Simulation summary

compound & space group & system & method & remark & result & experiment \\
\hline
InGa$_2$As$_3$ & No. 156 & neutral Ga on the As site (GaAs) (site 3 of 6), 36-atom cell, chemical potentials of the pure elements & r²SCAN & - & formation energy 2.25 eV & - \\
(101) Na$_2$Au surface & No. 140 & 4.3 Å thin film & vdW-DF-cx & - & work function 2.40 eV & - \\
HfSSe & No. 12 & 2D slab, 1-layer slab & GGA-PBE & - & electron affinity 5.23 eV & - \\
AgTlTe & No. 62 & substitutional As on the Te site (AsTe), site fraction 1/8 & r²SCAN & - & lattice constant a 8.944 Å; lattice constant b 4.823 Å; lattice constant c 7.780 Å; mean distance from the doped site to its 4 nearest neighbours 2.625 Å; change in volume per atom -1.886 % & - \\
hcp Cd & P63/mmc & (0001) surface, 10.6 Å film & PW91 & doubtful & density of states within about 0.2 eV of the Fermi level 0.244 states/eV per atom & - \\
W3Mo2 & C2/m & (001) surface, 14.9 Å film & GGA-PBEsol & - & density of states within about 0.2 eV of the Fermi level 0.671 states/eV per atom & - \\
Nb2AlC MAX phase & P63/mmc & (11-20) surface, 6.2 Å film & GGA-PBE & - & mean distance to the nearest neighbour 2.255 Å; distance between the film's outermost nuclei 4.608 Å; shortest distance between two atoms 2.055 Å & - \\
ordered YTiGe$_{0.5}$Si$_{0.5}$ & No. 99 & - & rSCAN & - & density of states within about 0.4 eV of the Fermi level 0.915 states/eV per atom & - \\
CrB-type zirconium monosilicide & - & - & GGA-PBEsol & - & lattice constant a 3.727 Å; lattice constant b 9.879 Å; lattice constant c 3.744 Å; density 5.748 g/cm³; mean distance to the nearest neighbour 2.578 Å; shortest distance between two atoms 2.434 Å & a = 3.764, b = 9.917, c = 3.748 Å (diffraction, on the paper's own axes); ZrSi (phase not stated): density 5.65 g/cm³ (X-ray) \\
Bi2Sb2S3Te3 & - & sheet & revPBE & doubtful & electron affinity 5.00 eV & - \\
ScSn$_2$ & No. 141 & substitutional Hf on the Sc site (HfSc), 25% Hf-doped & LDA & - & density of states within about 0.4 eV of the Fermi level 0.452 states/eV per atom & - \\
ZnVF$_5$ & No. 15 & - & HSE & - & computed band gap 3.27 eV & - \\
(11$\bar{2}$0) PbSnSeTe surface & No. 160 & 4.4 Å thin film & PET-OMat-S (machine-learned potential) & - & surface energy 0.15 J/m² & - \\
BiSb$_3$Se$_2$Te$_4$ & No. 8 & - & MACE-MPA-0 (machine-learned potential) & - & volume 33.5 Å³ per atom & - \\
InGaSeTe & R3m & As substituting for Se, under -2.4% of biaxial strain in the (0001) plane (on the ordered crystal's own axes), 1 in 7 & PBE+D3(BJ) & - & lattice constant a 3.962 Å; lattice constant c 24.75 Å; mean distance from the doped site to its 3 nearest neighbours 2.597 Å; change in volume per atom -2.298 % & - \\
W$_2$MoS$_5$Se & No. 8 & 2D slab, 2 monolayers & r²SCAN+D3(BJ) & - & hole mass (harmonic mean over directions) 1.022 m_e & - \\